Calculations on CsTe (Pbam) with DFT-PBEsol yield an a-axis lattice constant of 6.030 Å, a unit-cell parameter b of 11.40 Å, a c-axis lattice parameter of 4.974 Å, a mass density of 5.062 g/cc, a mean nearest-neighbor separation of 3.263 Å and a Cs–neighbour distance averaged over the 11 closest atoms of 3.900 Å. Measurements on it find a = 6.128 Å (powder, Rietveld refinement, on the paper's own axes).
Calculations on AgCu7 (Cmmm) with DFT-r2SCAN yield an a-axis lattice constant of 5.210 Å, a unit-cell parameter b of 10.35 Å and a c-axis lattice parameter of 3.620 Å.
With DFT-r2SCAN, we obtain for a B(C) center in Zr3CN2 (P-6m2) (1/6 substitution) an a-axis lattice constant of 3.230 Å, a c-axis lattice parameter of 16.60 Å, a mean distance between the dopant and its 6 nearest neighbours of 2.354 Å and a ΔV/V (per-atom volumes) of 0.635 %.
With DFT-r2SCAN, we obtain for HfNi2Si2 (I4/mmm) an a-axis lattice constant of 3.723 Å and a c-axis lattice parameter of 9.626 Å.
Calculations on a Te(Sb) center in In6P2As3Sb (P-4m2) (1/4 substitution) with DFT-r2SCAN yield an a-axis lattice constant of 4.335 Å, a c-axis lattice parameter of 18.40 Å, a mean distance between the dopant and its 4 nearest neighbours of 2.899 Å and a ΔV/V (per-atom volumes) of 0.792 %.
Calculations on a (001)-cut slab of LaAu (around 9 Å in thickness) with DFT-PBEsol yield an a-axis lattice constant of 4.795 Å, a unit-cell parameter b of 7.482 Å, a mean nearest-neighbor separation of 2.990 Å and a geometric thickness (center to center of the outermost atoms) of 7.474 Å.
Calculations on Mn3Fe3Ni (R3m) with DFT-r2SCAN (remark: doubtful: the cell may not be fully relaxed) yield an a-axis lattice constant of 4.056 Å and a c-axis lattice parameter of 17.69 Å.
Calculations on AgAu3Ga3 (Fmm2) with DFT-r2SCAN yield an a-axis lattice constant of 4.305 Å, a unit-cell parameter b of 4.308 Å, a c-axis lattice parameter of 26.24 Å, a mass density of 12.39 g/cc, a mean nearest-neighbor separation of 2.812 Å and an Ag–neighbour distance averaged over the 12 closest atoms of 2.960 Å.
Calculations on Co substituting for Ir in MnIrPtGa (I-4m2) (1 in 8) with DFT-PBEsol yield an a-axis lattice constant of 3.956 Å, a c-axis lattice parameter of 7.023 Å, a mean distance between the dopant and its 12 nearest neighbours of 2.662 Å and a ΔV/V (per-atom volumes) of -0.908 %.
Calculations on an atomically thin sheet of ordered Sn0.8Ge0.2SSe with DFT-r2SCAN yield an a-axis lattice constant of 3.712 Å, a unit-cell parameter b of 16.16 Å and a geometric thickness (center to center of the outermost atoms) of 3.146 Å.
With DFT-r2SCAN, we obtain for TaPt2 (I4/mmm) an a-axis lattice constant of 3.390 Å, a c-axis lattice parameter of 8.435 Å, a mass density of 19.57 g/cc, a mean nearest-neighbor separation of 2.740 Å and a shortest nearest-neighbor distance of 2.731 Å.
Calculations on Sr2ZnO3 (Pnma) with DFT-HSE06 yield an a-axis lattice constant of 7.242 Å, a unit-cell parameter b of 3.479 Å and a c-axis lattice parameter of 13.94 Å.
With DFT-r2SCAN, we obtain for As substituting for V in alpha-V2O5 (Pmmn) (25% As) an a-axis lattice constant of 3.551 Å, a unit-cell parameter b of 11.17 Å, a c-axis lattice parameter of 4.543 Å, a mean distance between the dopant and its 5 nearest neighbours of 1.804 Å and a ΔV/V (per-atom volumes) of 1.060 %.
Calculations on a Cs(K) center in K2Te3 (Pnma) (1/24 substitution) with DFT-HSE06 yield an a-axis lattice constant of 16.16 Å, a unit-cell parameter b of 10.31 Å, a c-axis lattice parameter of 4.744 Å, a mean distance between the dopant and its 8 nearest neighbours of 3.851 Å and a ΔV/V (per-atom volumes) of 0.935 %.
With DFT-r2SCAN, we obtain for a Te(Se) center in IrGeSe (P-1) (1/12 substitution) an a-axis lattice constant of 6.172 Å, a unit-cell parameter b of 6.184 Å, a c-axis lattice parameter of 6.282 Å, a mean distance between the dopant and its 4 nearest neighbours of 2.623 Å and a ΔV/V (per-atom volumes) of 1.053 %.
With DFT-r2SCAN, we obtain for Zr2V3Ru (P63/mmc) an a-axis lattice constant of 5.282 Å, a c-axis lattice parameter of 8.179 Å, a mass density of 7.333 g/cc, a mean nearest-neighbor separation of 2.690 Å and a shortest nearest-neighbor distance of 2.562 Å.